rSCAN run on VCoSi (F-43m) finished: volume = 13.0 Å³ per atom; vs experiment: VCoSi (Pnma): volume = 12.23 Å³/atom (293 K, diffraction)
vdW-DF2 run on zinc-blende TcN finished: formation energy = -0.20 eV per atom